* alpha-Sr2VO4 (I4/mmm), (001) surface, 12.6 Å film: rev-vdW-DF2 (remark: doubtful: differences from other cells or methods may come from unequal k-meshes, smearings or other settings) max. atomic spin moment m_s 0.652 μB
* K2NaCrH6 (Fm-3m), (110) surface, 11.4 Å film: GAM max. atomic spin moment m_s 3.135 μB
* Cs2MnBr6, slab model of the (111) surface, slab thickness of about 12 Å, surface indexed in the ordered cell: LDA+U max. atomic spin moment m_s 3.477 μB
* FeCN2(11-20) surface (#194), 6.1 Å thick: HISS (remark: not the ground state) max. atomic spin moment m_s 3.429 μB
* LiCrGe2O6(001) surface (#15), 10.2 Å thick: DFT (PBEsol) max. atomic spin moment m_s 2.436 μB
* U4Te3O4 (#139): HSE06 hybrid DFT max. atomic spin moment m_s 2.452 μB
* HoSF (P4/nmm): HSE12s max. atomic spin moment m_s 3.961 μB
* LaVO3, (100) film, about 8 Å thick, with Se for the outermost O: HSEsol max. atomic spin moment m_s 1.598 μB
* MnAlSi(110) surface (#107), 4.2 Å thick: HSE06+SOC max. atomic spin moment m_s 3.216 μB, max. abs. orbital moment on a single atom 0.023 μB
* Ca3Co4Ga2 (C2/m), (001) surface, 7.7 Å film: DFT (PBEsol) max. atomic spin moment m_s 1.164 μB
* NaHoS2 (#166): HSE06 hybrid DFT (remark: not the ground state) max. atomic spin moment m_s 3.954 μB
* YNiO3 (#167): HSE12s max. atomic spin moment m_s 1.360 μB [measured: YNiO3 (monoclinic distorted perovskite, insulating state, P21/c): ordered moment 0.7 μB (powder, for Ni)]
* La2CoPtO6(010) surface (#14), 11.6 Å thick: HSE06 hybrid DFT max. atomic spin moment m_s 2.948 μB
* Cs2UBr6(111) surface (#225), 12.7 Å thick: rMS-RPBEl max. atomic spin moment m_s 2.058 μB
* BaSr2CrF8 (#2): HSE06 hybrid DFT max. atomic spin moment m_s 3.291 μB
* LiNbO3-type NiTiO3: BEEF-vdW (remark: not the ground state) max. atomic spin moment m_s 1.525 μB [measured: NiTiO3 (trigonal, R-3): ordered moment 2.2 μB (for Ni, 4.2 K)]
* SrLaCoH6(110) surface (#216), 5.1 Å thick: HISS max. atomic spin moment m_s 0.862 μB
* RbCrSe2(11-20) surface (#160), 5.7 Å thick: HSE06 hybrid DFT (remark: doubtful: the cell's symmetry or starting geometry may have kept it from a lower structure) max. atomic spin moment m_s 3.329 μB
* Ti7WO16 (#1): r2SCAN meta-GGA max. atomic spin moment m_s 1.034 μB
* CrTiSiN(11-20) surface (#160), 8.7 Å thick: r2SCAN meta-GGA (remark: doubtful) max. atomic spin moment m_s 2.846 μB
* MgCoNi2N (#123): HSE06 hybrid DFT max. atomic spin moment m_s 1.707 μB
* Ca2LaRuO6 (#7): r2SCAN meta-GGA (remark: not the ground state) max. atomic spin moment m_s 1.797 μB
* Ca2MnI6 (R-3), sheet, 2 layers: rVV10 max. atomic spin moment m_s 4.537 μB
* Mn2SnS4 (Cmmm): BLYP max. atomic spin moment m_s 4.306 μB
* BaIrPtO6 (P312): HSE06 hybrid DFT max. atomic spin moment m_s 1.458 μB
* SrCaU2O8 (P2/m), neutral O vacancy (site 3 of 4), 24-atom cell: DFT (PBEsol) (remark: doubtful) max. atomic spin moment m_s 0.821 μB
* MoZnInF6(11-20) surface (#149), 11.0 Å thick: DFT (PBEsol) max. atomic spin moment m_s 1.884 μB
* K2NiO2(110) surface (#139), 11.1 Å thick: DFT (PBEsol) max. atomic spin moment m_s 1.219 μB
* Pb2CoWO6 (#12): r2SCAN meta-GGA (remark: not the ground state) max. atomic spin moment m_s 2.668 μB
* TiMnO4 (#14): BEEF-vdW max. atomic spin moment m_s 2.607 μB
* I (#13), neutral interstitial I (I_{i}), 32-atom supercell: TASK max. atomic spin moment m_s 0.109 μB
* GdP, (001) film, about 8 Å thick, with La for the outermost Gd: DFT (PBEsol) max. atomic spin moment m_s 6.797 μB